Ta7W [Cmmm], +2% uniaxial strain along [100]
functional: r2SCAN
lattice constant a: 6.710 Å
lattice constant b: 13.08 Å
lattice constant c: 3.260 Å
density: 16.84 g/cm³
mean distance to the nearest neighbour: 2.830 Å
shortest distance from W to its first shell of neighbours: 2.806 Å

W3MoO12 [I4mm], at 9 GPa
functional: HSE06
lattice constant a: 7.394 Å
lattice constant c: 7.741 Å
density: 6.587 g/cm³
mean distance to the nearest neighbour: 1.797 Å
shortest distance from Mo to its first shell of neighbours: 1.703 Å
longest distance from Mo to its first shell of neighbours: 1.862 Å

SrPb4Se4S [Immm], -1% biaxial strain in the (100) plane
functional: HSE06
lattice constant a: 4.384 Å
lattice constant b: 6.078 Å
lattice constant c: 21.56 Å
density: 7.310 g/cm³
mean distance to the nearest neighbour: 3.034 Å
shortest distance from Se to its first shell of neighbours: 3.040 Å

Ag2S3 [R-3m], at 5 GPa
functional: r2SCAN+D3(BJ)
lattice constant a: 3.605 Å
lattice constant c: 22.30 Å
density: 6.194 g/cm³
mean distance to the nearest neighbour: 2.520 Å
shortest distance from Ag to its first shell of neighbours: 2.506 Å
longest distance from Ag to its first shell of neighbours: 2.577 Å

MgCoPtIn [P4/mmm]
functional: r2SCAN
lattice constant a: 4.226 Å
lattice constant c: 13.67 Å
density: 10.70 g/cm³
mean distance to the nearest neighbour: 2.691 Å

MgMn2Hg2Te5 [Cm], no spin
functional: r2SCAN
lattice constant a: 14.56 Å
lattice constant b: 4.504 Å
lattice constant c: 10.63 Å
density: 6.489 g/cm³
mean distance to the nearest neighbour: 2.598 Å

CdMnSe₂ [Cm, #8], biaxially strained by -0.8% in the (001) plane
functional: r2SCAN
lattice constant a: 7.266 Å
lattice constant b: 4.225 Å
lattice constant c: 7.390 Å
density: 5.041 g/cm³
mean distance to the nearest neighbour: 2.560 Å
shortest distance from Mn to its first shell of neighbours: 2.534 Å

Sr2PtCoSi2 [P-4m2], -0.8% biaxial strain in the (001) plane
functional: r2SCAN
lattice constant a: 3.918 Å
lattice constant c: 9.289 Å
density: 5.654 g/cm³
mean distance to the nearest neighbour: 2.625 Å
shortest distance from Sr to its first shell of neighbours: 3.163 Å
longest distance from Sr to its first shell of neighbours: 3.447 Å

MoRh₂Pt [Pmm2, #25], +1.5% uniaxial deformation along [010]
functional: r2SCAN
lattice constant a: 2.742 Å
lattice constant b: 4.439 Å
lattice constant c: 4.796 Å
density: 14.13 g/cm³
mean distance to the nearest neighbour: 2.705 Å
shortest distance from Mo to its first shell of neighbours: 2.694 Å

HfTiCr₄ [Pmma, #51]
functional: r2SCAN
lattice constant a: 4.913 Å
lattice constant b: 4.905 Å
lattice constant c: 6.942 Å
density: 8.624 g/cm³
mean distance to the nearest neighbour: 2.569 Å
shortest distance from Hf to its first shell of neighbours: 2.857 Å

Ge₃Se₂Te [P2/m, #10]
functional: r2SCAN
lattice constant a: 7.029 Å
lattice constant b: 4.061 Å
lattice constant c: 9.942 Å
density: 5.891 g/cm³
mean distance to the nearest neighbour: 2.846 Å
β of the conventional cell: 90.05 °

Sr2FeIr4Ge3 [P-4m2], +1.5% uniaxial strain along [110]
functional: PBEsol
lattice constant a: 4.225 Å
lattice constant c: 10.25 Å
density: 11.06 g/cm³
mean distance to the nearest neighbour: 2.630 Å
shortest distance from Fe to its first shell of neighbours: 2.481 Å
longest distance from Fe to its first shell of neighbours: 2.481 Å

CaZrSeO₆ [P312, #149], biaxially strained by -1.6% in the (11-20) plane
functional: HSE06
lattice constant a: 5.153 Å
lattice constant c: 4.879 Å
density: 4.472 g/cm³
mean distance to the nearest neighbour: 1.887 Å
shortest distance from O to its first shell of neighbours: 1.787 Å
longest distance from O to its first shell of neighbours: 1.799 Å

lithium thioantimonate [I4/mmm, #139], 6 GPa
functional: r2SCAN
lattice constant a: 5.078 Å
lattice constant c: 9.916 Å
density: 3.517 g/cm³
mean distance to the nearest neighbour: 2.453 Å
shortest distance from Li to its first shell of neighbours: 2.479 Å
longest distance from Li to its first shell of neighbours: 2.567 Å

In4N3P [Cm], +2.4% biaxial strain in the (001) plane
functional: r2SCAN
lattice constant a: 12.30 Å
lattice constant b: 7.565 Å
lattice constant c: 8.791 Å
density: 6.033 g/cm³
mean distance to the nearest neighbour: 2.237 Å
shortest distance from P to its first shell of neighbours: 2.450 Å

YNi₂Mg₃ [P6/mmm, #191]
functional: r2SCAN
lattice constant a: 5.581 Å
lattice constant c: 4.115 Å
density: 4.178 g/cm³
mean distance to the nearest neighbour: 2.715 Å

ZrSn₂PtS₈ [P3m1, #156], +3% uniaxial deformation along [1-100]
functional: r2SCAN+rVV10
lattice constant a: 3.709 Å
lattice constant c: 22.68 Å
density: 4.882 g/cm³
mean distance to the nearest neighbour: 2.523 Å
shortest distance from S to its first shell of neighbours: 2.411 Å
longest distance from S to its first shell of neighbours: 2.607 Å

PdAg₂S [Cmcm, #63]
functional: r2SCAN
lattice constant a: 8.043 Å
lattice constant b: 5.811 Å
lattice constant c: 5.951 Å
density: 8.458 g/cm³
mean distance to the nearest neighbour: 2.454 Å
measured: a = 7.984, b = 5.926, c = 5.745 Å (powder X-ray diffraction, on the paper's own axes)

Ni₂CuIn₅ [Imm2, #44]
functional: r2SCAN
lattice constant a: 3.061 Å
lattice constant b: 4.233 Å
lattice constant c: 24.34 Å
density: 7.950 g/cm³
mean distance to the nearest neighbour: 2.707 Å
shortest distance from In to its first shell of neighbours: 2.613 Å

CaYPd₄Si₂P₂ [P4mm, #99], +1% uniaxial deformation along [110]
functional: r2SCAN
lattice constant a: 4.118 Å
lattice constant c: 9.940 Å
density: 6.627 g/cm³
mean distance to the nearest neighbour: 2.483 Å
shortest distance from Ca to its first shell of neighbours: 3.072 Å
longest distance from Ca to its first shell of neighbours: 3.254 Å

ZnGaAlSe₃Te [P1, #1]
functional: PBEsol
lattice constant a: 5.619 Å
lattice constant b: 5.638 Å
lattice constant c: 6.762 Å
density: 4.962 g/cm³
mean distance to the nearest neighbour: 2.452 Å

Mg3Y2Co2 [C2/m]
functional: PBEsol
lattice constant a: 10.00 Å
lattice constant b: 4.106 Å
lattice constant c: 6.913 Å
density: 4.363 g/cm³
mean distance to the nearest neighbour: 2.599 Å
β of the conventional cell: 98.78 °

L12 FePd₃, 2.5 GPa
functional: r2SCAN
lattice constant a: 3.843 Å
density: 10.97 g/cm³
mean distance to the nearest neighbour: 2.718 Å
shortest distance from Pd to its first shell of neighbours: 2.718 Å
longest distance from Pd to its first shell of neighbours: 2.718 Å
change in volume: -1.290 %
measured: FePd3 (cP4, L1_2 type, Pm-3m) at ambient pressure: a = 3.851 Å

C₂₈H₃₀O₂S₂ [P-1, #2], 1 GPa
functional: r2SCAN+D3(BJ)
lattice constant a: 4.816 Å
lattice constant b: 7.636 Å
lattice constant c: 14.82 Å
density: 1.436 g/cm³
mean distance to the nearest neighbour: 1.166 Å
shortest distance from C to its first shell of neighbours: 1.080 Å
measured: C28H30O2S2 (P-1): a = 5.118, b = 7.873, c = 15.815 Å (single crystal, 293 K, single-crystal X-ray diffraction, on the paper's own axes)